Simulation summary

When a neutral Pb vacancy (site 1 of 2) in Pb4SnS5 (space group C2/m) (30-atom cell) is calculated with r²SCAN+rVV10, the calculated widest band gap in the vicinity of the Fermi level is 0.671 eV and the calculated energy gap between occupied and unoccupied states is 0.671 eV. As measured, undoped Pb0.8Sn0.2S (alloy, Pnma) has a band gap of 1.22 eV (295 K, diffuse reflectance).
When Mg3V2O8 (space group R-3m, #166) is calculated with HSE06, the calculated widest band gap in the vicinity of the Fermi level is 5.133 eV and the calculated energy gap between occupied and unoccupied states is 5.133 eV. Measurements on Mg3V2O8 (Cmce) find an optical gap of 3.85 eV (fundamental absorption boundary, optical absorption).
When AgCNS (space group Pnnm, #58) is calculated with HSEsol, the calculated widest band gap in the vicinity of the Fermi level is 3.317 eV and the calculated energy gap between occupied and unoccupied states is 3.317 eV. In the lab, AgCNS (C2/c) shows a band gap of 3.4 eV (powder, nanostructure, diffuse reflectance).
When neutral O at an interstitial site in Cs2InCrBr6 (space group Fm-3m, #225) (30-atom host supercell) is calculated with HSE06 (remark: not the ground state), the calculated widest band gap in the vicinity of the Fermi level is 2.018 eV, the calculated energy gap between occupied and unoccupied states is 2.018 eV and the total spin magnetic moment of the cell is 11 μ_B.
When a neutral vacant Cd site in ordered Cd0.25Hg0.5Zn0.25Te (space group P1, #1) (32-atom host supercell) is calculated with r2SCAN, the calculated widest band gap in the vicinity of the Fermi level is 0.526 eV and the calculated energy gap between occupied and unoccupied states is 0.000 eV.
When Se substituting for Cl in Fr2PtCl6 (space group Fm-3m, #225) (1-in-24 replacement) is calculated with HSE03 (remark: doubtful), the calculated widest band gap in the vicinity of the Fermi level is 1.259 eV.
When As substituting for W in Ba3W2O9 (space group R-3c, #167) (1-in-4 replacement) is calculated with r2SCAN, the calculated widest band gap in the vicinity of the Fermi level is 3.669 eV and the calculated energy gap between occupied and unoccupied states is 0.124 eV.
We ran DD-r²SCANH on Ga2AlP3 (space group Cc, #9) and found that its calculated widest band gap in the vicinity of the Fermi level is 2.545 eV and its calculated energy gap between occupied and unoccupied states is 2.545 eV.
We ran HSE06 on B48C11As (space group Cm, #8) and found that its calculated widest band gap in the vicinity of the Fermi level is 3.388 eV and its calculated energy gap between occupied and unoccupied states is 0.000 eV.
When a neutral P antisite on the As site (site 2 of 2) in ordered InP0.5As0.5 (space group P1, #1) (32-atom host supercell) is calculated with HISS, the calculated widest band gap in the vicinity of the Fermi level is 1.216 eV and the calculated energy gap between occupied and unoccupied states is 1.216 eV.
We ran r²SCAN0 on SrPb3Ti4O12 (space group Amm2) and found that its calculated widest band gap in the vicinity of the Fermi level is 4.224 eV and its calculated energy gap between occupied and unoccupied states is 4.224 eV.
When ordered MgSiP1.5As0.5 (space group C2, #5) is calculated with DD-RSH-CAM, the calculated widest band gap in the vicinity of the Fermi level is 2.082 eV and the calculated energy gap between occupied and unoccupied states is 2.082 eV.
When Li substituting for Si (site 1 of 2) in α-Si3N4 (1-in-24 replacement) is calculated with PBEsol (remark: doubtful: the cell isn't fully relaxed), the calculated widest band gap in the vicinity of the Fermi level is 4.161 eV and the calculated energy gap between occupied and unoccupied states is 0.000 eV. As measured, undoped Si3N4 (P31c) has an optical gap of 5.6 eV (powder, diffuse reflectance edge).
We ran HSE06 on Hg4SiSe6 (space group Cc) and found that its calculated widest band gap in the vicinity of the Fermi level is 0.750 eV and its calculated energy gap between occupied and unoccupied states is 0.750 eV.
When Se substituting for Te in Sr2TeH2 (space group I4/mmm) (1 in 9) is calculated with N12-SX, the calculated widest band gap in the vicinity of the Fermi level is 2.337 eV and the calculated energy gap between occupied and unoccupied states is 2.337 eV.
We ran r2SCAN on Ga substituting for Si (site 3 of 3) in Si7CGe6 (space group R3, #146) (1-in-14 replacement) and found that its calculated widest band gap in the vicinity of the Fermi level is 0.646 eV and its calculated energy gap between occupied and unoccupied states is 0.000 eV.
We ran DD-RSH-CAM on K2PbHgCl6 (space group R3, #146) and found that its calculated widest band gap in the vicinity of the Fermi level is 4.093 eV and its calculated energy gap between occupied and unoccupied states is 4.093 eV.
We ran PBE0 on Cu substituting for Ag in AgNO3 (space group R-3c) (1 in 6) and found that its calculated widest band gap in the vicinity of the Fermi level is 2.840 eV and its calculated energy gap between occupied and unoccupied states is 2.840 eV.
When Al6NP4As (space group Pm, #6) is calculated with HSE06, the calculated widest band gap in the vicinity of the Fermi level is 0.910 eV and the calculated energy gap between occupied and unoccupied states is 0.910 eV.
When Cu substituting for Ga in GaN (1-in-18 replacement) is calculated with HSE06 (remark: doubtful: the run may have ended in a false, metastable or unconverged electronic or spin state), the calculated widest band gap in the vicinity of the Fermi level is 1.318 eV and the calculated energy gap between occupied and unoccupied states is 0.000 eV. In the lab, undoped GaN (2H, P63mc) shows a band gap of 3.4 eV.
When Ba substituting for Rb (10-fold site) in Rb4SSe (space group R-3m) (1 in 16) is calculated with HSE06 (remark: doubtful: the k-mesh, or the interpolation on it, may be too coarse), the calculated widest band gap in the vicinity of the Fermi level is 2.121 eV.
When a neutral O interstitial in VTiTaO6 (space group P42nm, #102) (36-atom host supercell) is calculated with r²SCANh, the calculated widest band gap in the vicinity of the Fermi level is 0.671 eV, the calculated energy gap between occupied and unoccupied states is 0.210 eV, the total spin magnetic moment of the cell is 6 μ_B and the largest local magnetic moment (spin contribution) is 1.544 μ_B.
We ran MS-PBEl on Sr2GaTaO6 (space group Fm-3m, #225) and found that its calculated widest band gap in the vicinity of the Fermi level is 4.264 eV and its calculated energy gap between occupied and unoccupied states is 4.264 eV.
We ran AM05 on a neutral vacant Hg site in CdHgGeSe4 (space group I-4, #82) (35-atom host supercell) and found that its calculated widest band gap in the vicinity of the Fermi level is 0.457 eV and its calculated energy gap between occupied and unoccupied states is 0.288 eV.
When Ge substituting for Sb (site 1 of 2) in In6AlP5Sb2 (space group P1, #1) (1-in-4 replacement) is calculated with r²SCAN+D3(BJ), the calculated widest band gap in the vicinity of the Fermi level is 0.221 eV and the calculated energy gap between occupied and unoccupied states is 0.000 eV.
We ran PBE0 on GaP and found that its calculated widest band gap in the vicinity of the Fermi level is 3.068 eV and its calculated energy gap between occupied and unoccupied states is 3.068 eV. When it is measured, the band gap is 2.26 eV (300 K).
We ran HSE06 on Se substituting for S (5-fold site) in BaLaAgS3 (space group Cmcm, #63) (1-in-18 replacement) and found that its calculated widest band gap in the vicinity of the Fermi level is 2.654 eV and its calculated energy gap between occupied and unoccupied states is 2.654 eV.
We ran HSE06 on Ga2AlNP2 (space group Cm, #8) and found that its calculated widest band gap in the vicinity of the Fermi level is 0.684 eV and its calculated energy gap between occupied and unoccupied states is 0.684 eV.
When Ga3AlSb4 (space group C2221) is calculated with WC, the calculated widest band gap in the vicinity of the Fermi level is 0.312 eV and the calculated energy gap between occupied and unoccupied states is 0.312 eV.
When Ga2B4As3Sb3 (space group P3m1, #156) is calculated with HSE06, the calculated widest band gap in the vicinity of the Fermi level is 0.920 eV and the calculated energy gap between occupied and unoccupied states is 0.920 eV.
When a neutral Pt-on-Ti antisite in ZrTiPt2Si2 (space group P-4m2) (48-atom cell) is calculated with HSE06, the calculated widest band gap in the vicinity of the Fermi level is 0.584 eV and the calculated energy gap between occupied and unoccupied states is 0.425 eV.
When Sn substituting for Sc in ScAlO3 perovskite (space group Pnma, #62) (1-in-8 replacement) is calculated with HSE06, the calculated widest band gap in the vicinity of the Fermi level is 3.274 eV, the calculated energy gap between occupied and unoccupied states is 1.180 eV, the total spin magnetic moment of the cell is 1 μ_B and the largest local magnetic moment (spin contribution) is 0.233 μ_B.